Simulation summary

DFT-r2SCAN run on MgGeSb2 (space group #166) finished: mass density = 5.669 g/cm^3, ⟨d_NN⟩ = 2.895 Å, lattice parameter along the a axis = 3.963 Å, unit cell dimension c = 21.99 Å, average Sb-site bond length (6 nearest neighbors) = 2.933 Å
DFT-PBE run on ScZr3N (space group #63) finished: mass density = 5.715 g/cm^3, ⟨d_NN⟩ = 2.397 Å, lattice parameter along the a axis = 3.250 Å, unit cell dimension b = 12.38 Å, unit cell dimension c = 9.612 Å, average Sc-site bond length (8 nearest neighbors) = 3.178 Å
DFT-PBEsol run on Ge2Sn4S3Se3 (space group P2/m) finished: mass density = 5.635 g/cm^3, ⟨d_NN⟩ = 2.836 Å, lattice parameter along the a axis = 7.004 Å, unit cell dimension b = 4.041 Å, unit cell dimension c = 9.926 Å, interaxial angle β in the conventional cell = 90.06 °
DFT-PBE run on Ga4PN3 (space group #215) finished: mass density = 5.282 g/cm^3, ⟨d_NN⟩ = 2.057 Å, lattice parameter along the a axis = 4.801 Å, average Ga-site bond length (4 nearest neighbors) = 2.083 Å
rVV10 run on Ga2NBr (space group P3m1) finished: mass density = 4.564 g/cm^3, ⟨d_NN⟩ = 2.319 Å, lattice parameter along the a axis = 3.343 Å, unit cell dimension c = 35.09 Å, average first-shell bond length around the Br site = 3.146 Å
DFT-PBE run on Cd2Ta2O7 (space group Fd-3m) finished: mass density = 7.985 g/cm^3, ⟨d_NN⟩ = 2.065 Å, lattice parameter along the a axis = 10.52 Å, average Cd-site bond length (2 nearest neighbors) = 2.276 Å [experiment: a = 10.376 Å (cubic, romeite type)]
DFT-PBE run on rutile-type PdF2 finished: mass density = 5.661 g/cm^3, ⟨d_NN⟩ = 2.120 Å, lattice parameter along the a axis = 4.925 Å, unit cell dimension c = 3.493 Å, average Pd-site bond length (6 nearest neighbors) = 2.183 Å [experiment: density 5.76 g/cm³ (tetragonal, 298 K), a = 4.931, c = 3.367 Å (rutile)]
DFT-PBE run on InBAlN3 (space group #8) finished: mass density = 4.930 g/cm^3, ⟨d_NN⟩ = 1.722 Å, lattice parameter along the a axis = 12.52 Å, unit cell dimension b = 3.025 Å, unit cell dimension c = 7.151 Å, interaxial angle β in the conventional cell = 104.5 °
DFT-r2SCAN run on rocksalt ScN finished: mass density = 4.269 g/cm^3, ⟨d_NN⟩ = 2.255 Å, lattice parameter along the a axis = 4.510 Å, average Sc-site bond length (6 nearest neighbors) = 2.255 Å [experiment: density 4.21 g/cm³ (B1), a = 4.44 Å (diffraction)]
DFT-PBEsol run on Cd3Mg5Te8 (space group #16) finished: mass density = 4.558 g/cm^3, ⟨d_NN⟩ = 2.791 Å, lattice parameter along the a axis = 6.447 Å, unit cell dimension b = 6.465 Å, unit cell dimension c = 12.93 Å, average Te-site bond length (4 nearest neighbors) = 2.797 Å
DFT-PBEsol run on AlMoTiC (space group #187) finished: mass density = 5.739 g/cm^3, ⟨d_NN⟩ = 2.267 Å, lattice parameter along the a axis = 3.008 Å, unit cell dimension c = 13.50 Å, average Mo-site bond length (3 nearest neighbors) = 2.104 Å
DFT-PBEsol run on Al3Cu2Ag (space group #123) finished: mass density = 6.192 g/cm^3, ⟨d_NN⟩ = 2.619 Å, lattice parameter along the a axis = 2.820 Å, unit cell dimension c = 10.65 Å, average Ag-site bond length (14 nearest neighbors) = 2.961 Å
DFT-PBEsol run on Zn6S5Te (space group #156) finished: mass density = 4.569 g/cm^3, ⟨d_NN⟩ = 2.343 Å, lattice parameter along the a axis = 3.868 Å, unit cell dimension c = 19.08 Å, average Zn-site bond length (4 nearest neighbors) = 2.378 Å
DFT-PBE run on HfSc2GeO7 (space group #36) finished: mass density = 5.632 g/cm^3, ⟨d_NN⟩ = 1.950 Å, lattice parameter along the a axis = 3.542 Å, unit cell dimension b = 28.70 Å, unit cell dimension c = 5.256 Å, average Hf-site bond length (5 nearest neighbors) = 2.060 Å
DFT-r2SCAN run on ZnMg3O4 (space group #221) finished: mass density = 4.475 g/cm^3, ⟨d_NN⟩ = 2.109 Å, lattice parameter along the a axis = 4.218 Å, average Zn-site bond length (6 nearest neighbors) = 2.109 Å
DFT-PBEsol run on Si3Sb4 (space group #227) finished: mass density = 5.267 g/cm^3, ⟨d_NN⟩ = 2.632 Å, lattice parameter along the a axis = 11.29 Å, shortest Si nearest-neighbor distance = 2.587 Å